According to rev-vdW-DF2, ordered GaSe<sub>0.5</sub>S<sub>0.5</sub> in No. 187 has a volume of 23.3 Å³ per atom.

According to optB88-vdW, HfZrCN in P3m1 (-1.2% uniaxial strain along [1-100]) has a density of states within about 0.2 eV of the Fermi level of 0.307 states/eV per atom, a mean Fermi velocity of 5.216 10⁵ m/s, an energy relative to the unstrained cell of 2.368 meV/atom and a uniaxial stress, positive in tension of -5.053 GPa.

According to r2SCAN, In2NP in R3m has a density of states within about 0.2 eV of the Fermi level of 0.099 states/eV per atom.

According to PBEsol, Pd<sub>2</sub>PtNi<sub>5</sub> in No. 123 has a density of states within about 0.2 eV of the Fermi level of 1.589 states/eV per atom, a spin polarisation near the Fermi level of -71.75 % and a largest spin moment on one atom of 0.781 μB.

At the PET-OMat-S (machine-learned potential) level, 3C-SiC in F-43m (remark: without LO-TO splitting) shows a highest zone-center phonon frequency of 778 cm⁻¹. Experiment gives SiC (F-43m) a highest zone-centre phonon of 797.5 cm⁻¹ (3C (zinc blende), 292 K, FTIR reflectance).

At the r2SCAN level, Na2Li4MnO5 in I4mm shows a largest spin moment on one atom of 2.830 μB.

At the PBEsol+D3(BJ) level, a freestanding sheet of tin(IV) sulfide (SnS<sub>2</sub>) (+1.5% biaxial strain in its plane) shows an electron affinity of 5.28 eV.

According to r2SCAN, Zr<sub>3</sub>Si<sub>3</sub>P<sub>8</sub> in No. 174 (at 15 GPa) has a volume of 16.8 Å³ per atom.

According to r2SCAN, ordered HfSi<sub>0.5</sub>Ge<sub>0.5</sub> in No. 12 has a theoretical band gap of 0.00 eV.

According to MACE-MPA-0 (machine-learned potential), Na2MnGeS4 in I-42m (-3.6% biaxial strain in the (110) plane) has a volume of 20.2 Å³ per atom.

At the PBEsol level, PbSrFeBiO6 in F-43m (at 3 GPa) (remark: not the ground state) shows a theoretical band gap of 0.00 eV.

According to PBE, HfAgGa2 in P4/mmm (-3% biaxial strain in the (001) plane) (remark: doubtful) has an energy relative to the unstrained cell of 19.24 meV/atom.